First-principles data

Within DFT-PBEsol, Li2AgSn (F-43m) is found to have a volume of 17 Å³/atom. In experiments on it, the volume is 17.58 Å³/atom (diffraction). Within DFT-PBEsol, MgZnO2 (P-4m2) (-1% biaxial strain in the (100) plane) is found to have a volume of 12 Å³/atom. Within r2SCAN+D3(BJ), trigonal strontium digermanide is found to have a volume of 25 Å³/atom. When it is measured, the volume is 25.11 Å³/atom (diffraction). BeZnS2 (P-4m2) (+1% uniaxial strain along [100]) was studied in DFT-r2SCAN, where its volume equals 17 Å³/atom. Within SCAN, tetragonal LiTlO2 (I4_1/amd) is found to have a volume of 12 Å³/atom. Within DFT-r2SCAN, hexagonal silver(I) oxide is found to have a volume of 14 Å³/atom. Experimentally, Ag2O (Pn-3m) has a volume of 17.50 Å³/atom (diffraction). rhombohedral AlScIn2N4 (R-3m) was studied in DFT-PBEsol, where its volume equals 11 Å³/atom. trigonal PdAuSnSb (P3m1) was studied in DFT-PBEsol, where its volume equals 21 Å³/atom. Within optB88-vdW, gamma-CuTi-type ZrAg (P = 3 GPa) is found to have a volume of 20 Å³/atom. When ZrAg (P4/nmm) at ambient pressure is measured, the volume is 19.85 Å³/atom (diffraction). Ba (Fm-3m) was studied in DFT-r2SCAN, where its volume equals 67 Å³/atom. Measurements on Ba (Im-3m) find a volume of 63.44 Å³/atom (300 K, diffraction). Within DFT-r2SCAN, trigonal Zr2TaC3 (P-3m1) is found to have a volume of 12 Å³/atom. cubic Ni3OsAl4 (Im-3m) was studied in PET-OMAD-S (machine-learned potential), where its volume equals 12 Å³/atom. Within DFT-PBEsol, tetragonal AlBP2 (P-4m2) (ε_[100] = +1%, uniaxial) is found to have a volume of 16 Å³/atom. tetragonal BaMg4 (I4/mmm) was studied in DFT-PBEsol, where its volume equals 31 Å³/atom. body-centered cubic lithium metal (P = 2 GPa) was studied in PET-MAD-S 1.6 (machine-learned potential), where its volume equals 19 Å³/atom. In experiments on Li (Im-3m) at ambient pressure, the volume is 21.05 Å³/atom (20 K, diffraction). Within revPBE, tetragonal SiO2 (silica) (I4_1/amd) is found to have a volume of 9 Å³/atom. When SiO2 (P3221) is measured, the volume is 13.03 Å³/atom (diffraction). monoclinic NbAsP (Cm) was studied in PET-OMAD-S (machine-learned potential), where its volume equals 17 Å³/atom. L12 ScGa3 (Pm-3m) was studied in DFT-r2SCAN, where its volume equals 17 Å³/atom. In the lab, it shows a volume of 17.17 Å³/atom (diffraction). Within DFT-PBEsol, NiAs-type SnCu is found to have a volume of 18 Å³/atom. As measured, it has a volume of 19.33 Å³/atom (diffraction). Within DFT-PBEsol, C54 titanium disilicide (P = 4 GPa) is found to have a volume of 13 Å³/atom. In the lab, TiSi2 (Fddd) at ambient pressure shows a volume of 14.14 Å³/atom (diffraction). NiAs-type PtSn (P6_3/mmc) was studied in DFT-PBE, where its volume equals 21 Å³/atom. In the lab, it shows a volume of 19.78 Å³/atom (diffraction). trigonal SiC (silicon carbide) (P3m1) (ε_[1-100] = +1%, uniaxial) was studied in DFT-PBEsol, where its volume equals 11 Å³/atom. When unstrained SiC (R3m) is measured, the volume is 10.35 Å³/atom (diffraction). Within DFT (LDA), cubic ZrPtGe (F-43m) (P = 6 GPa) is found to have a volume of 18 Å³/atom. In experiments on ZrPtGe (Pnma) at ambient pressure, the volume is 16.91 Å³/atom (295 K, diffraction). BaAg2As2 (I4/mmm) was studied in optB86b-vdW, where its volume equals 23 Å³/atom. As measured, it has a volume of 23.02 Å³/atom (295 K, diffraction).